Al₃P₂As (space group C222, No. 21), at a pressure of 1.5 GPa; r2SCAN; calculated smallest direct gap 1.802 eV
cubic antiperovskite Ca₃GeO; r2SCAN+D3(BJ); calculated smallest direct gap 0.214 eV [experiment: Ca3GeO (Imma): band gap 0.8 eV (powder, diffuse reflectance)]
LaCuS₂ (space group Pmma, No. 51); HSE06; calculated smallest direct gap 1.385 eV
Zn₄Si₃GeN₈ (space group P1, No. 1); HSE06; calculated smallest direct gap 4.631 eV